Computed values

Compound; Symmetry; System; Functional; Remark; Highest-frequency Γ mode without LO–TO splitting [cm^-1]; experimental value
Cu2O; Pn-3m; -3% uniaxial strain along [111]; PBEsol; without LO-TO splitting; 658; unstrained Cu2O (Pn-3m): highest zone-centre phonon = 79 meV (Γ4- (Γ15-) mode)
AlCu2Co; Cmmm; -; SevenNet-l3i5 (machine-learned potential); without LO-TO splitting; 368; -
RuAl2; I4/mmm; -; PBEsol; without LO-TO splitting; 451; -
Sn2KRbO3; R-3m; (0001) biaxial strain, ε = +0.5%; SevenNet-0+D3(BJ) (machine-learned potential); without LO-TO splitting; 603; -
Ti3Mo3C2P4; P-3m1; -; PET-OMAD-S (machine-learned potential); without LO-TO splitting; 567; -
RuZrPb2O6; I4mm; -; MACE-MPA-0 (machine-learned potential); without LO-TO splitting; 742; -
Cr3SiP; P-421m; -; MACE-MPA-0 (machine-learned potential); without LO-TO splitting; 405; -
Zr3Si3N8; R3; -; PET-OMat-S+D3(BJ) (machine-learned potential); without LO-TO splitting; 903; -
Heusler Rh2MnGe; Fm-3m; -; PBEsol; without LO-TO splitting; 247; -
HfTiCN; P4/mmm; -; PET-OMAD-S (machine-learned potential); without LO-TO splitting; 667; -
vacancy-ordered double perovskite cesium hexachloroplatinate; -; -; PBEsol; without LO-TO splitting; 334; highest zone-centre phonon = 338.9 cm⁻¹ (low-temperature Raman)
FeZnO2; P-6m2; -; MACE-MPA-0 (machine-learned potential); "not the ground state; without LO-TO splitting"; 375; -
C; -; sheet, +4.8% uniaxial strain in its plane, at right angles to a shortest lattice vector, other dimensions held; LCBOP (force field); without LO-TO splitting; 1452; -
GaInPSb; R3m; (0001) biaxial strain, ε = -1.5%; PET-OMAD-S (machine-learned potential); without LO-TO splitting; 334; -
wurtzite indium nitride; P63mc; -1.5% [0001] uniaxial strain; PET-OMat-S (machine-learned potential); without LO-TO splitting; 546; InN (F-43m): highest zone-centre phonon = 457 cm⁻¹ (film, Raman scattering)
alpha-magnesium bismuthide; -; -; r2SCAN; without LO-TO splitting; 241; -